Simulation summary

Compound  Symmetry  Functional  Volume [Å³ per atom]  experiment
TiW3N4  C2  r2SCAN  10  -
Co5Pd3  R-3m  r2SCAN  13  -
2H-CuFeO2  -  r2SCAN+U  11  volume 11.42 Å³/atom (diffraction)
CaSiAs2S6  P1  r2SCAN  26  -